Calculated properties

Crystal & Symmetry & Case & Functional & Remark & Result & experiment \\
\hline
ZrSe₃ (zirconium triselenide) & #11 & - & LDA+SOC & - & calculated direct band gap 0.480 eV & - \\
Ba₂TiNbS₆ & #164 & - & LDA & without LO-TO splitting & highest phonon wavenumber at q = 0 (without LO–TO splitting) 395 cm^-1 & - \\
Ni6BSi2 & P-62m & - & PBEsol & - & density of states within about 0.4 eV of the Fermi energy 0.457 states/eV per atom & - \\
Tl₃VSe₄ & #217 & - & PBEsol & - & calculated largest energy gap near the Fermi level 1.510 eV; calculated occupied-unoccupied gap 1.510 eV & - \\
Au₂Cu₂In₃Sn & #156 & - & MACE-MPA-0 (machine-learned potential) & - & V/N 21 Å^3/atom & - \\
Ni₃Al₅ & #12 & Al-site Cd (next to 7 Al and 5 Ni), 1 in 20 & LDA & - & density of states within about 0.4 eV of the Fermi energy 0.406 states/eV per atom & - \\
1T-tin disulfide & - & 2D sheet, 3 layers & HSE03 & - & calculated electronic band gap 2.1 eV & SnS2 (P-3m1): band gap 2.27 eV (monolayer) \\
Si₂CGe & #160 & (11-20) surface, 8.4 Å film & PBE+D3(BJ) & doubtful & density of states within about 0.2 eV of the Fermi energy 0.285 states/eV per atom & - \\
BaPbCaWO₆ & #82 & - & r2SCANh & - & calculated electronic band gap 3.8 eV & - \\
LaYO₃ (lanthanum yttrium oxide) & #156 & neutral vacant O site (site 3 of 9), 45-atom cell, from the pure elements & PBEsol & - & formation energy 6.0 eV & - \\
rocksalt tin monoselenide & #225 & (001) surface, 12.0 Å film & RPBE & - & E_vac − E_CBM 3.4 eV & SnSe (orthorhombic (GeS-type, Pnma)): electron affinity 4.03 eV ((100) face, photoemission plus optical absorption) \\
matlockite-type SrFCl & P4/nmm & - & PBE & - & one-third of the trace of the high-frequency dielectric tensor 2.862; isotropically averaged refractive index n(λ → ∞) 1.692; birefringence (ne − no) -0.018 & electronic permittivity 2.645 (along c), refractive index 1.627 (at 589 nm, least principal value) \\
Hf₃C₂N & #71 & - & PBE & - & V/N 12 Å^3/atom & - \\
ordered Tl₂Ge₀.₅Sn₀.₅F₆ & #164 & - & LDA & - & calculated largest energy gap near the Fermi level 4.015 eV; calculated occupied-unoccupied gap 4.015 eV & - \\
zirconium carbosulfide MAX phase & - & (11-20) surface, 6.8 Å film & PBEsol & - & specific surface energy 2.5 J/m² & - \\
Fe₂PBr & #99 & 2D sheet, 4 layers & rev-vdW-DF2 & - & avg. NN distance rNN 2.345 Å; separation of the outermost nuclei along the surface normal 20.79 Å; mean layer spacing 5.816 Å & - \\
Hf₃SnSe₂S₆ & - & neutral vacant S site (next to 2 Hf and 1 Sn) in a sheet, 36-atom cell & PBEsol & - & E_vac − E_CBM 5.3 eV & - \\
Pt2GeSi & Pm & Sb substituting for Ge (site 4 of 4), 1 in 8 & LDA & doubtful: it includes the strain energy of another functional's geometry & ΔE_sub 1.0 eV & - \\
NaOH (sodium hydroxide) & #57 & neutral vacant O site, 24-atom cell, from the pure elements & r2SCAN & - & formation energy 4.0 eV & - \\
orthorhombic InS & Pnnm & (010) surface, 5.3 Å film & r2SCAN & - & electron work function 4.7 eV & - \\
In₆TeSe₂S₃ & #8 & 2D sheet, 2 layers & HSE06 & - & calculated direct band gap 1.863 eV & - \\
SrAg₂Si₂ & #139 & - & PBEsol & - & density of states within about 0.4 eV of the Fermi energy 0.301 states/eV per atom & - \\
InCl & Cmcm & (100) surface, 8.6 Å film & rSCAN & - & E_vac − E_CBM 3.4 eV & - \\
CsNC & #38 & (010) surface, 11.5 Å film & r2SCAN & - & E_vac − E_VBM 6.0 eV & - \\
NiAl₃ (nickel trialuminide) & #65 & neutral vacant Al site (next to 10 Al and 2 Ni), 32-atom cell, Ni-rich & MACE-MPA-0 (machine-learned potential) & - & formation energy 0.0 eV & - \\
CdNiTi2O6 & R3 & Bi substituting for Cd, 1 in 4 & PW91 & - & cell spin magnetic moment 7 μB; highest spin magnetic moment among all atomic sites 1.463 μB & - \\
B₂NP & #160 & (11-20) surface, 4.3 Å film & r2SCAN & - & specific surface energy 1.0 J/m² & - \\
CdBiO₂Br & #11 & (010) surface, 4.2 Å film & PBEsol & - & specific surface energy 0.4 J/m² & - \\
C54 titanium disilicide & #70 & (001) surface, 4.3 Å film & PBEsol & - & avg. NN distance rNN 2.468 Å; separation of the film's two opposite outermost atomic planes 2.201 Å; minimum interatomic distance 2.440 Å & - \\
ordered Zr₀.₅Ti₀.₅O₂ & #88 & - & PBEsol & - & cell length a 4.947 Å; c-axis length 10.41 Å; density 5.293 g cm⁻³; avg. NN distance rNN 1.894 Å; minimum interatomic distance 1.845 Å & Zr0.5Ti0.5O2 (orthorhombic, Pbcn): density 5.15 g/cm³ (theoretical density from unit cell) \\
Ir₂SbAsS₂ & #4 & (001) surface, 11.8 Å film & HSE06@PBE & - & E_vac − E_CBM 4.4 eV & - \\
α-cristobalite silica & #92 & (001) surface, 7.1 Å film & PBE & - & E_vac − E_VBM 8.1 eV & SiO2 (amorphous): ionisation energy 9.4 eV \\